DFT results

When WFe<sub>6</sub>Ir (space group No. 123) is calculated with WC (remark: doubtful: it includes the strain energy of another functional's geometry), the E<sub>form</sub> is 0.03 eV/atom.
We ran PET-OMAD-S (machine-learned potential) on Rb<sub>2</sub>K<sub>2</sub>AuBr<sub>2</sub>Cl (space group No. 10) and found that its mean atomic volume is 36.8 Å3/atom.
We ran r²SCAN on Co<sub>4</sub>Pd<sub>3</sub>Ni (space group No. 71) and found that its mean atomic volume is 12.5 Å3/atom.
We ran HSE on FrKGaAgCl<sub>6</sub> (space group No. 216) (keeping the FrKScAgCl<sub>6</sub> lattice) and found that its calculated E<sub>g</sub>^dir is 2.627 eV and its median photon energy hν for optical transitions is 10.40 eV.
We ran GGA-PBEsol on LaPtAuIn<sub>2</sub> (space group No. 129) and found that its D<sub>calc</sub> is 11.06 g/cm^3, its average nearest-neighbour interatomic distance is 2.803 Å, its length of lattice vector a is 4.488 Å, its c is 11.34 Å and its ⟨d<sub>NN</sub>⟩ (Au site, 4-fold coordination) is 2.725 Å.
When Rb<sub>2</sub>Cd<sub>2</sub>PBi (space group No. 99) is calculated with GGA-PBEsol, the calculated E<sub>gap</sub> is 0.00 eV.
We ran optB88-vdW on C<sub>10</sub>H<sub>2</sub>I<sub>2</sub>O<sub>2</sub>S<sub>2</sub> (space group No. 14) (under 4.5 GPa) and found that its hole conductivity effective mass (directional harmonic mean) is 1.692 m0.
We ran LDA on Sn<sub>2</sub>BiSbSe<sub>5</sub> (space group No. 36) (remark: doubtful: it includes the strain energy of another functional's geometry) and found that its E<sub>form</sub> is -0.27 eV/atom.
When SnBiS (space group C2/m) (at 1.5 GPa) is calculated with r2SCAN+rVV10, the calculated E<sub>gap</sub> is 0.00 eV.
We ran rVV10 on C<sub>9</sub>H<sub>8</sub>ClNO<sub>3</sub> (space group No. 2) (under 1.5 GPa) and found that its electron effective mass is 2.51 m0.
We ran BKS (force field) on silica (space group No. 19) ((010) biaxial strain, ε = +1%) and found that its strain energy is 0.426 meV per atom and its mean in-plane stress σ<sub>∥</sub> (positive = tensile) is 0.475 GPa.
When BaCaIrZn6 (space group P3m1) is calculated with r2SCAN+SOC, the density of states N(E) averaged over approximately E<sub>F</sub> ± 0.2 eV is 0.405 states/eV per atom.
When InZnVF6 (space group P312) (spins ferromagnetic) is calculated with GGA-PBEsol, the largest local spin magnetic moment μ<sub>spin</sub> is 1.516 μB.
We ran MS1 on Ba<sub>2</sub>HfGeO<sub>6</sub> (space group No. 123) and found that its onset energy of strong light absorption (abs. coeff. 10/μm) is 4.433 eV, its 589 nm reflectivity is 13.80 %, its 589 nm refractive index is 2.182, its 589 nm extinction coefficient is 0.000, its 193 nm refractive index is 2.569 and its 193 nm extinction coefficient is 1.054.
When tin monosulfide (space group No. 44) is calculated with rev-vdW-DF2, the E<sub>form</sub> is -0.54 eV/atom. When SnS (Pnma) is measured, the formation enthalpy is -100 kJ/mol (298 K).
We ran r²SCAN on SrPdCuZn (space group R3m) and found that its density of states N(E) averaged over approximately E<sub>F</sub> ± 0.2 eV is 0.381 states/eV per atom and its mean magnitude of the group velocity on the Fermi surface is 6.906 10⁵ m/s.
We ran r²SCAN on Ga<sub>2</sub>Al<sub>2</sub>N<sub>3</sub>As (space group No. 8) and found that its E<sub>form</sub> is -0.68 eV/atom.
We ran TM on PtPd<sub>5</sub>As (space group No. 123) ((001) biaxial strain, ε = +1.5%) and found that its density of states N(E) averaged over approximately E<sub>F</sub> ± 0.2 eV is 0.673 states/eV per atom, its strain energy is 4.613 meV per atom and its mean in-plane stress σ<sub>∥</sub> (positive = tensile) is 3.215 GPa.
We ran r²SCAN on Ta<sub>2</sub>ZrTiSi<sub>4</sub> (space group No. 6) and found that its E<sub>form</sub> is -0.65 eV/atom.
When NbRu<sub>4</sub>Al<sub>3</sub> (space group No. 65) (+1.6% equibiaxial strain in (100), other strain components zero) is calculated with HSE, the calculated E<sub>gap</sub> is 0.00 eV.
When ZrMo<sub>6</sub>P<sub>4</sub> (space group No. 187) is calculated with revTPSS, the density of states N(E) averaged over approximately E<sub>F</sub> ± 0.4 eV is 0.691 states/eV per atom.
When zinc sulfide (space group No. 186) is calculated with Stillinger-Weber (force field), the mean atomic volume is 19.8 Å3/atom. When it is measured, the volume is 19.78 Å³/atom (16-layer polytype, diffraction).
When Na<sub>2</sub>SiAsP (space group No. 46) is calculated with GGA-PBEsol, the hole conductivity effective mass (directional harmonic mean) is 1.123 m0.
We ran GGA-PBEsol on nickel digermanide (space group No. 12) and found that its D<sub>calc</sub> is 7.629 g/cm^3, its average nearest-neighbour interatomic distance is 2.422 Å, its length of lattice vector a is 8.331 Å, its length of lattice vector b is 3.634 Å, its c is 6.892 Å and its ∠(a, c) of the conventional cell is 121.7 deg.
We ran GGA-PBEsol on K2MnF5 (space group P4/mmm) (remark: not the ground state) and found that its calculated E<sub>gap</sub> is 0.00 eV.
We ran HSE on In<sub>4</sub>Al<sub>3</sub>Sb<sub>7</sub> (space group No. 160) (R3m ordered phase, 43% dissimilar pairs) and found that its D<sub>calc</sub> is 5.081 g/cm^3, its average nearest-neighbour interatomic distance is 2.726 Å, its length of lattice vector a is 4.513 Å and its c is 77.40 Å.
When TaAsSe (space group No. 129) is calculated with SCAN, the density of states N(E) averaged over approximately E<sub>F</sub> ± 0.2 eV is 0.655 states/eV per atom.
When Bi<sub>2</sub>S<sub>2</sub>Te (space group No. 160) is calculated with rev-vdW-DF2, the calculated E<sub>g</sub>^dir is 0.567 eV.
When SrOsF<sub>6</sub> (space group No. 148) is calculated with HISS, the calculated E<sub>gap</sub> is 3.35 eV.
We ran r²SCAN on MoCr<sub>2</sub>C (space group No. 63) (+1.5% [100] uniaxial strain) and found that its length of lattice vector a is 2.974 Å, its length of lattice vector b is 8.495 Å, its c is 6.669 Å, its D<sub>calc</sub> is 8.357 g/cm^3, its average nearest-neighbour interatomic distance is 2.141 Å and its shortest Mo–neighbor distance in the first coordination shell is 2.297 Å.
When C<sub>8</sub>H<sub>6</sub>N<sub>2</sub>S<sub>6</sub> (space group No. 14) (under 2 GPa) is calculated with r²SCAN, the hole conductivity effective mass (directional harmonic mean) is 0.923 m0.
We ran PET-OMAD-S (machine-learned potential) on MgHfPtZn (space group No. 131) ((001) biaxial strain, ε = +3.6%) and found that its mean atomic volume is 17.1 Å3/atom.